* Rb4BeAs2 in R-3m: HSE calculated Eg 1.37 eV
* Zr2AlN in R3m: HSE calculated Eg 0.00 eV
* GaAl₃N₄ in Amm2, #38, +2% uniaxial strain along [100]: GW (G₀W₀@HSE06) calculated Eg 4.90 eV; vs observed: Al0.75Ga0.25N (alloy, wurtzite, P63mc): band gap 5.25 eV (film, 300 K, deep-UV photoluminescence)
* TlScTe₂ in R3m, #160: DFT-LDA calculated Eg 0.00 eV
* massicot (PbO), +0.5% biaxial strain in the (100) plane: HSE12 calculated Eg 3.25 eV; vs observed: unstrained PbO (massicot (β), Pbcm): band gap 2.8 eV (approximate value)
* Ag2CuAl in P4/mmm: HSE calculated Eg 0.00 eV
* CaPt2Ge2 in I4/mmm: HSE calculated Eg 0.00 eV
* Hg₃SSe₂ in P3m1, #156, on the lattice of Cd3SSe2: r²SCAN+D3(BJ)-ATM calculated Eg 0.00 eV